We ran MS2 on MgSiO3 ilmenite and found that its unit cell dimension a is 4.731 angstrom and its unit-cell parameter c is 13.539 angstrom. Experiment gives it a = 4.728, c = 13.559 Å (ilmenite type).

When orthorhombic CdCu2GeS4 is calculated with SCAN, the unit cell dimension a is 7.681 angstrom, the lattice parameter b is 6.529 angstrom and the unit-cell parameter c is 6.281 angstrom. In experiments on CdCu2GeS4 (Pmn21), a = 7.702, b = 6.549, c = 6.293 Å (orthorhombic wurtzite-like, diffraction, on the paper's own axes).

We ran r2SCAN0 on AgLaSb2 in P4/nmm, #129 and found that its unit cell dimension a is 4.377 angstrom and its unit-cell parameter c is 11.125 angstrom. Experimentally, it has a = 4.391, c = 10.848 Å (tetragonal ZrCuSi2-type, powder XRD).

When ZnTe in F-43m is calculated with rev-vdW-DF2, the unit cell dimension a is 6.139 angstrom. When ZnTe (F-43m) is measured, a = 6.101 Å (zincblende, 298 K).

We ran DFT (PBEsol) on L21 GaMnNi2 and found that its unit cell dimension a is 5.711 angstrom. Experimentally, GaMnNi2 (Fm-3m) has a = 5.86 Å (Cu2MnAl type).

We ran PBE+D3 on VMgLiO4 in Cmcm, #63 and found that its unit cell dimension a is 5.630 angstrom, its lattice parameter b is 8.582 angstrom and its unit-cell parameter c is 6.216 angstrom. In the lab, it shows a = 5.628, b = 8.612, c = 6.238 Å (293 K, diffraction, on the paper's own axes).

When filled skutterudite CeFe4P12 in Im-3 is calculated with HSE06+D3, the unit cell dimension a is 7.622 angstrom. In experiments on CeFe4P12 (Im-3), a = 7.792 Å (filled skutterudite, X-ray diffraction).

We ran HSE06 hybrid DFT on trigonal Te and found that its unit cell dimension a is 4.667 angstrom and its unit-cell parameter c is 5.806 angstrom. In experiments on Te (P3121), a = 4.45, c = 5.88 Å (A8).